Computed values

compound & space group & case & experiment & functional & result \\
\hline
Rh2Si & Fm-3m, #225 & - & - & PBEsol & shear modulus 51 GPa; elastic modulus 144 GPa \\
Pt2Al3Si & Cmc21 & (210) surface & - & r2SCAN & electron work function 4.72 eV \\
NiSe4 & P1, #1 & - & - & r2SCAN+rVV10 & ρ 5.66 g cm⁻³; energy relative to the most stable decomposition products 31 meV/atom; cohesive energy per atom 3.32 eV atom⁻¹; electronic DOS g(EF) 0.13 per eV per atom \\
Ba5B29O4 & C2, #5 & - & - & r2SCAN & ρ 4.21 g cm⁻³; energy relative to the most stable decomposition products 36 meV/atom; cohesive energy per atom 6.17 eV atom⁻¹ \\
copper monoxide (CuO) & P42/m, #84 & - & CuO (C2/c): volume 10.13 Å³/atom (diffraction) & HSE06 & volume 10.1 Å3/atom \\
Sn3SbAs & C2/c, #15 & - & - & r2SCAN+rVV10 & volume 27.1 Å3/atom \\
(111) LiBaSr2Sc2GaAs2O5 surface & Cmme, #67 & - & - & r2SCAN & surface energy σ 1.00 J m-2 \\
MoCo2Pt & I-4m2, #119 & - & - & r2SCAN & formation energy from the elements -0.06 eV atom⁻¹ \\
AlHfVO6 & Pc, #7 & - & - & r2SCAN & formation energy from the elements -3.11 eV atom⁻¹ \\
SrFe2O5 & R-3m, #166 & - & - & r2SCAN+U & formation energy from the elements -1.83 eV atom⁻¹ \\
LaNi2O3(NO2) & P-1, #2 & - & - & r2SCAN+U & formation energy from the elements -1.59 eV atom⁻¹ \\
Tl3In2O5(OH)5 & Pnma, #62 & - & - & HSE06 & computed Eg 2.09 eV \\